First-principles data

crystal  theory  volume [Å³/atom]  measured
Cu3Au-type Pt₃In  r²SCAN  16.2  volume 15.86 Å³/atom (diffraction)